Calculated properties

Pt$_{3}$Ni$_{3}$P$_{2}$ (space group P$\bar{4}$m2) | PET-OMat-S (machine-learned potential) | volume per atom 13.2 Å³/atom
YP (space group Fm-3m) | optB86b-vdW | volume per atom 22.4 Å³/atom [experiment: volume 22.69 Å³/atom (diffraction)]
PrV$_{4}$In$_{4}$Al$_{4}$ (space group I4/mmm) | GGA-PBE | volume per atom 19.3 Å³/atom
CdI2-type hafnium disulfide | MACE-MPA-0+D3(BJ) (machine-learned potential) | volume per atom 21.6 Å³/atom
InAuS$_{3}$ (space group C2/c) | PET-MAD-S 1.6+D3(BJ) (machine-learned potential) | volume per atom 21.5 Å³/atom
TiGe$_{2}$O$_{6}$ (space group C2), under biaxial strain of -1% in the (010) plane | SevenNet-l3i5 (machine-learned potential) | volume per atom 16.1 Å³/atom
CaCN$_{2}$ (calcium cyanamide) (space group R$\bar{3}$m), under biaxial strain of -0.5% in the (0001) plane | r²SCAN | volume per atom 14.4 Å³/atom [experiment: unstrained CaCN2 (R-3m): volume 14.54 Å³/atom (diffraction)]
NaLaZr$_{2}$O$_{6}$ (space group P4/mmm) | DFT-LDA | volume per atom 13.5 Å³/atom
Ba$_{2}$Zr$_{6}$BCl$_{17}$ (space group I4/m), under biaxial strain of -2.4% in the (110) plane | GGA-PBEsol | volume per atom 23.9 Å³/atom [experiment: unstrained Ba2Zr6BCl17 (I4/m): volume 25.01 Å³/atom (diffraction)]
HfPtSi (space group Pnma), under biaxial strain of +1% in the (001) plane | r²SCAN | volume per atom 16.2 Å³/atom [experiment: unstrained HfPtSi (Pnma): volume 15.91 Å³/atom (diffraction)]
ScInO$_{3}$ (space group R3c), under biaxial strain of -2% in the (0001) plane | GGA-PBEsol | volume per atom 11.9 Å³/atom
Mg$_{2}$AlNbO$_{6}$ (space group R3), R3 site ordering, fraction of unlike pairs = 54% | GGA-PBE | volume per atom 10.5 Å³/atom